{"compound": "MgTe", "space_group": "Pmmn", "method": "SCAN+rVV10", "average volume per atom [Å3/atom]": 35, "measured": "MgTe (P63mc): volume = 33.00 Å³/atom (diffraction)"}
{"compound": "hexagonal LaGaAl", "space_group": "P6_3/mmc, hexagonal", "method": "r²SCAN", "average volume per atom [Å3/atom]": 25}
{"compound": "trigonal ordered Cs0.5Li0.5ZnP", "space_group": "P-3m1, trigonal", "method": "vdW-DF", "heat of formation [eV atom⁻¹]": -0.6}
{"compound": "CuAlBr4", "space_group": "I-4", "method": "GGA-PBEsol", "heat of formation [eV atom⁻¹]": -1.0}
{"compound": "tetragonal NaBO2", "space_group": "I-42d, tetragonal", "method": "GGA-PBEsol", "heat of formation [eV atom⁻¹]": -2.3, "measured": "NaBO2 (R-3c): formation enthalpy = -975.7 kJ/mol, or -2.528 eV/atom (298 K)"}
{"compound": "rhombohedral ordered W1.5Mo1.5Al", "space_group": "R32, rhombohedral", "method": "PET-OMAD-S (machine-learned potential)", "remark": "without LO-TO splitting", "highest optical phonon frequency at Γ [cm^-1]": 346}
{"compound": "tetragonal MgGa2GeN4", "space_group": "I-42m, tetragonal", "system": "-1.5% strain applied along the [001] axis", "method": "HSE", "average volume per atom [Å3/atom]": 11}
{"compound": "ScAuCu", "space_group": "Cmcm", "method": "GGA-PBEsol", "remark": "without LO-TO splitting", "highest optical phonon frequency at Γ [cm^-1]": 247}